DFT results

Task: estimate the PW91 result for TaRuN2 [P-6].
Answer: theoretical energy band gap 0.00 eV

Task: estimate the PBEsol result for D022 TaGa$_{3}$.
Answer: wavenumber of the lowest-lying optical phonon at the Brillouin zone centre (negative if imaginary) 84.85 cm-1

Q: What does PBEsol give for 4H-ZnSe (+3.6% biaxial strain in the (0001) plane)?
A: The volume is 23.5 Å³/atom.
In experiments on unstrained ZnSe (F-43m), the volume is 22.76 Å³/atom (diffraction).

Q: What does PBE give for PbSrTi2O6 [I-42m] (on the lattice of PbSrSn2O6) (remark: doubtful)?
A: The hole effective mass (harmonic mean over directions) is 1.712 mₑ.

Q: What does LDA give for IrPt2 [Immm] (remark: doubtful: the average over energy may be far from the value at the Fermi level itself, and can even change the other way)?
A: The density of states N(E) averaged over approximately E$_{F}$ ± 0.2 eV is 1.722 states/eV per atom.

Task: estimate the PET-OMat-S (machine-learned potential) result for NaInSTe [I2$_{1}$2$_{1}$2$_{1}$] (remark: doubtful: it relaxed to a cell whose proportions differ from the given one's by over 8%).
Answer: wavenumber of the lowest-lying optical phonon at the Brillouin zone centre (negative if imaginary) 54.72 cm-1

Q: What does RPBE give for a two-dimensional structure of MoTe$_{2}$ (remark: without LO-TO splitting)?
A: The highest-frequency Γ mode without LO–TO splitting is 268 cm-1.

Task: estimate the PET-OMAD-S+D3(BJ) (machine-learned potential) result for ZrSi$_{3}$C$_{4}$ [R3m].
Answer: volume 11.5 Å³/atom